Simulation summary

Al4P2AsSb (space group Pm) by PBEsol => lattice parameter along the a axis 6.976 Å, b-axis lattice constant 4.024 Å, lattice constant c 6.987 Å, ρ 3.291 g/cc, mean nearest-neighbour distance 2.420 Å, mean interatomic distance between aluminum and its 4 nearest neighbouring atoms 2.470 Å
K2LiAlH6 (space group R-3m), Cd substituting for Li, 1 in 4 by PBE => lattice parameter along the a axis 5.675 Å, lattice constant c 28.15 Å, average nearest-neighbor distance at the 6-coordinate dopant site 2.233 Å, relative change in mean atomic volume 5.184 %
SiGe (space group Imm2), under -1% of biaxial strain in the (001) plane ({100} on the underlying tetragonal axes) by PBEsol => lattice parameter along the a axis 3.877 Å, b-axis lattice constant 6.706 Å, lattice constant c 6.871 Å
CdZrO3 (space group R3c) by PBEsol => lattice parameter along the a axis 5.552 Å, lattice constant c 14.50 Å, ρ 6.476 g/cc, mean nearest-neighbour distance 2.090 Å, mean interatomic distance between zirconium and its 6 nearest neighbouring atoms 2.108 Å
K4HgP2 (space group R-3m) by r2SCAN => lattice parameter along the a axis 5.654 Å, lattice constant c 27.13 Å; vs measured: a = 5.671, c = 26.977 Å (diffraction)
rhombohedral YAlO3 (space group R-3c) by PBEsol => lattice parameter along the a axis 5.265 Å, lattice constant c 12.61 Å, ρ 5.394 g/cc, mean nearest-neighbour distance 1.959 Å, minimum nearest-neighbour distance 1.893 Å; vs measured: YAlO3 (GdFeO3 type, Pnma): density 5.36 g/cm³
orthorhombic LiSi2N3 (space group Cmc21) by r2SCAN => lattice parameter along the a axis 9.203 Å, b-axis lattice constant 5.280 Å, lattice constant c 4.775 Å, ρ 3.009 g/cc, mean nearest-neighbour distance 1.767 Å, minimum nearest-neighbour distance 1.678 Å; vs measured: a = 9.213, b = 5.298, c = 4.78 Å (293 K, powder XRD, on the paper's own axes)
tetragonal VTaC2 (space group P4/mmm), Zr_Ta, 1 out of 8 by r2SCAN => lattice parameter along the a axis 3.080 Å, lattice constant c 4.338 Å, average nearest-neighbor distance at the 6-coordinate dopant site 2.213 Å, relative change in mean atomic volume 1.116 %
1T-PdSe2 by PBEsol => lattice parameter along the a axis 3.752 Å, lattice constant c 4.724 Å, ρ 7.621 g/cc, mean nearest-neighbour distance 2.516 Å, mean interatomic distance between selenium and its 3 nearest neighbouring atoms 2.516 Å; vs measured: PdSe2 (distorted pyrite-type orthorhombic, Pbca): density 6.77 g/cm³
tetragonal Ge3Si (space group P-4m2), In_Si, 1 out of 8 by PBE => lattice parameter along the a axis 4.048 Å, lattice constant c 5.711 Å, average nearest-neighbor distance at the 4-coordinate dopant site 2.600 Å, relative change in mean atomic volume 1.869 %
GaVC2 (space group R3m), W substituting for V, 1 in 7 by PBEsol (remark: doubtful) => lattice parameter along the a axis 3.295 Å, lattice constant c 15.61 Å
beta-Ga2O3, Ge_Ga (4-fold site), Ge doping level: 12.5% by PBE => lattice parameter along the a axis 12.65 Å, b-axis lattice constant 3.097 Å, lattice constant c 5.927 Å, average nearest-neighbor distance at the 4-coordinate dopant site 1.835 Å, relative change in mean atomic volume 2.554 %